crystal & symmetry & case & method & remark & result & experiment \\
\hline
Mg$_2$GeHfO$_6$ & R3 & - & r2SCAN meta-GGA & - & formation energy -2.85 eV per atom & - \\
Zr$_6$TiGeO$_{16}$ & C2 & - & SevenNet-l3i5+D3(BJ) (machine-learned potential) & - & formation energy -3.15 eV per atom & - \\
Fe$_3$Co$_3$Zn$_2$C$_2$ & P4mm & - & PET-OMat-S (machine-learned potential) & - & volume 10.5 Å³ per atom & - \\
SnSiS$_2$Te$_2$ & Pm & - & DFT-LDA & - & volume 23.8 Å³ per atom & - \\
InSbPAs & Pmm2 & on the lattice of InGaPAs & PBE+SOC & doubtful & mean Fermi velocity 5.512 10⁵ m/s & - \\
MgCd$_5$Se$_5$Te & Cm & - & PET-MAD-S 1.6 (machine-learned potential) & - & bulk modulus 45 GPa & - \\
SnGe3O8 & Cmmm & - & r2SCAN+D3(BJ) & - & hole mass (harmonic mean over directions) 1.357 m_e & - \\
3R-MoS2 & R3m & +1.2% uniaxial strain along [11-20] & PET-OMat-S+D3(BJ) (machine-learned potential) & without LO-TO splitting & highest zone-center phonon frequency 450 cm⁻¹ & unstrained MoS2 (P63/mmc): highest zone-centre phonon = 470 cm⁻¹ (300 K, infrared reflectivity) \\
MgCuVO$_4$ & Cmcm & - & r2SCAN meta-GGA & - & largest spin moment on one atom 0.000 μB & - \\
zinc-blende gallium antimonide & - & +1% [001] uniaxial strain & DFT (PBEsol) & - & volume 28.7 Å³ per atom & - \\
silver arsenide & Pmm2 & ε$_{biax}$ = +2% in the (001) plane, all other strains zero & DFT (PBEsol) & - & density of states within about 0.2 eV of the Fermi level 0.308 states/eV per atom; mean Fermi velocity 7.430 10⁵ m/s; energy relative to the unstrained cell 9.110 meV/atom; mean in-plane stress, positive in tension 4.227 GPa & - \\
Ge$_2$BiSb$_3$Te$_8$ & Pm & - & HSE06@PBE & doubtful: the step to a band edge, which was taken from another method's bands, may not hold here & calculated band gap 0.44 eV & - \\
Ta2CrCN2 & P-6m2 & - & optB88-vdW & - & density of states within about 0.2 eV of the Fermi level 0.457 states/eV per atom & - \\
GeSnSTe & Amm2 & - & rev-vdW-DF2 & - & formation energy -0.31 eV per atom & - \\
Hf$_2$SiN$_4$ & I$\bar{4}$2d & - & DFT (PBE) & - & calculated band gap 1.58 eV & - \\
dinickel germanide & P6$_3$/mmc & at a pressure of 5 GPa & DFT-LDA & - & density of states within about 0.2 eV of the Fermi level 0.571 states/eV per atom & - \\
tantalum pentoxide & Cm & +3% [001] uniaxial strain & DFT (PBE) & - & longest distance from Ta to its first shell of neighbours 2.294 Å; mean transverse strain -0.686 % & - \\
NbWS$_3$Te & P3m1 & +3% (0001) biaxial strain & DFT (PBE) & - & density of states within about 0.2 eV of the Fermi level 0.734 states/eV per atom & - \\
Ge$_4$N$_4$OS & Cm & -1% [010] uniaxial strain & DFT-LDA & - & calculated band gap 2.71 eV & - \\
zinc-blende ZnS & F-43m & -3.6% biaxial strain in the (001) plane, other dimensions held & DFT (PBE) & - & lowest optical phonon at the zone centre (negative if imaginary) 297.1 cm⁻¹ & - \\
indium nitride & P6$_3$/mmc & - & r2SCAN+rVV10 & - & energy relative to the wurtzite structure 326.9 meV/atom & - \\
RuCoPdSi6 & I4mm & - & DFT (PBE) & - & formation energy -0.33 eV per atom & - \\
Pb3CdS4 & R-3m & - & DFT (PBEsol) & - & calculated band gap 0.50 eV & - \\
ordered Ge$_{0.3}$Si$_{0.7}$ & Cm & - & GFN1-xTB (tight binding) & doubtful & mean electron effective mass 0.35 electron masses & - \\
HfZrTiO$_6$ & P3m1 & - & DFT (PBE) & - & mean electron effective mass 2.00 electron masses & - \\
cubic silver oxide & Pn$\bar{3}$m & under +1.2% shear between [001] and [110] & DFT (PBEsol) & without LO-TO splitting & highest zone-center phonon frequency 564 cm⁻¹ & unstrained Ag2O (Pn-3m): highest zone-centre phonon = 540 cm⁻¹ (powder, 300 K, far-infrared absorption) \\
tetragonal barium titanate & P4mm & ε$_{biax}$ = +2% in the (001) plane, all other strains zero & r2SCAN meta-GGA & - & calculated smallest direct gap 2.570 eV & unstrained BaTiO3 (tetragonal, P4mm): smallest direct gap = 3.05 eV (single crystal, 298 K, from k^2 extrapolation, optical absorption edge) \\
CaV2O6 & C2/m & - & r2SCAN meta-GGA & doubtful & hole mass (harmonic mean over directions) 5.903 m_e & - \\
lithium metagermanate & Cmc2$_1$ & ε$_{biax}$ = -2.4% in the (001) plane, all other strains zero & PET-MAD-S 1.6 (machine-learned potential) & - & energy relative to the unstrained cell 7.432 meV/atom; mean in-plane stress, positive in tension -4.994 GPa & - \\
iron monoboride & Pnma & +1.2% [010] uniaxial strain & MACE-MPA-0 (machine-learned potential) & - & volume 7.8 Å³ per atom & unstrained FeB (Pnma): volume = 8.23 Å³/atom (300 K, diffraction) \\
TaMoS4 & P-6m2 & -1% biaxial strain in the (0001) plane & PBE+D3(BJ) & - & density of states within about 0.2 eV of the Fermi level 0.386 states/eV per atom; energy relative to the unstrained cell 3.452 meV/atom; mean in-plane stress, positive in tension -2.829 GPa & - \\
Na$_6$SnWO$_8$ & P2 & - & PET-MAD-S 1.6 (machine-learned potential) & without LO-TO splitting & highest zone-center phonon frequency 767 cm⁻¹ & - \\